r²SCAN0 gives Mg substituting for Zn (site 2 of 2) in Cd2ZnSe3 in P3m1 (1 in 6) a theoretical maximum gap around the Fermi energy of 2.770 eV and a theoretical gap between the highest occupied and lowest unoccupied levels of 2.770 eV. In experiments on undoped Cd2ZnSe3 (alloy, P63mc), the band gap is 1.99 eV (295 K, photoluminescence).
DFT (LDA) gives a V_Si[0] center (site 1 of 2) in GeSi5N8 in I-4, No. 82 (28-atom simulation cell) a total magnetization of the cell of 4 Bohr magnetons and a highest spin moment of any atom of 0.253 Bohr magnetons.
PBE0 gives AlB3N4 in P-43m a theoretical bandgap of 5.68 eV.
PBE+U predicts that chalcopyrite CuGaSe2 (110) (film 6.0 angstroms in thickness) has a valence band maximum below the vacuum level of 5.79 eV.
r²SCAN+rVV10 predicts that a Cd_Al center in LaYAl2O6 in R32, No. 155 (1 out of 8) (remark: doubtful: the cell's symmetry or starting geometry may have kept it from a lower structure) has a highest spin moment of any atom of 0.126 Bohr magnetons.
PBEsol+D3 gives a V_Bi[0] center (site 4 of 6) in Bi3Te2Se in P3m1, No. 156 (vs. pure elements, 36 atoms/cell) (remark: doubtful: it includes the strain energy of another functional's geometry) a formation energy E_f of 2.38 eV.
GFN1-xTB (tight binding) gives an Ir_i[0] center in Ir (vs. pure elements, 27 atoms/cell) a formation energy E_f of 4.92 eV.
DFT-PBEsol gives a P_C center in TaNbCN in P3m1, No. 156 (1 out of 9) a cell length a of 3.032 Å, a lattice parameter c of 5.500 Å, an average bond length at the dopant site (6 nearest neighbors) of 2.344 Å and a relative change in volume per atom of 2.488 %.
DFT-PBE predicts that Cl substituting for C (site 2 of 2) in Zr2CN in P-3m1 (1 in 9) has an energy of substitution of 0.48 eV.
PET-MAD-S 1.6+D3(BJ) (machine-learned potential) gives BaMgC2O6 (11-20) in R-3m, No. 166 (film 5.1 angstroms in thickness) a surface energy σ of 1.01 J/m^2.
MACE-MPA-0 (machine-learned potential) gives Cd2ZnTe3 (11-20) in P3m1, No. 156 (film 4.5 angstroms in thickness) a surface energy σ of 0.14 J/m^2.
SCAN gives N substituting for O in AgO in P42/mmc (25% N) a density of states within about 0.4 eV of the Fermi energy of 0.398 states/eV per atom.
DFT-HSE06 gives a 2D sheet of As2Se3 in C2/m, No. 12 (3 monolayers) a theoretical bandgap of 1.15 eV. As measured, bulk As2Se3 (amorphous) has an optical gap of 1.8 eV (bulk glass).
DFT-r2SCAN gives a Te_P center (next to 1 Al and 3 In) in In2AlP2Sb in P3m1, No. 156 (1 out of 8) a density of states within about 0.4 eV of the Fermi energy of 0.162 states/eV per atom.
DFT (LDA) predicts that Ruddlesden-Popper Ba2RuO4 (001) (film 13.3 angstroms in thickness) has a WF of 2.32 eV.
DFT-PBEsol predicts that Cu2TlSe2 (101) in I4/mmm, No. 139 (film 3.7 angstroms in thickness) (remark: doubtful) has a density of states within about 0.2 eV of the Fermi energy of 0.246 states/eV per atom.